Simulation summary

Ca8MgCd3As4Te6 (P3m1) by r2SCAN+rVV10 -> shear modulus G 31 GPa, Young's modulus E 76 GPa
praseodymium oxytelluride (No. 139) by hybrid DFT (HSE06) (remark: 4f levels left out) -> calculated direct band gap 2.96 eV, calculated electronic band gap E_g with SOC included 2.24 eV; vs experimental value: band gap = 2.6 eV (powder, diffuse reflectance)